DFT results

1. ordered InSb0.5As0.5 in P-4m2: r²SCAN computed bandgap 0.00 eV [measured: InSb0.5As0.5 (alloy, zinc blende, F-43m): band gap 0.11 eV (film, 5 K, magneto-infrared transmission)]
2. Mg2AuGaS4 in I-42m: PET-MAD-S 1.6 (machine-learned potential) (remark: without LO-TO splitting) top zone-centre optical mode 354 1/cm
3. ScIn2AlN4 in C2/m: PBEsol computed minimum direct energy gap 1.835 eV
4. SrPtO3 in P6_322: SevenNet-0 (machine-learned potential) bulk modulus B 85 GPa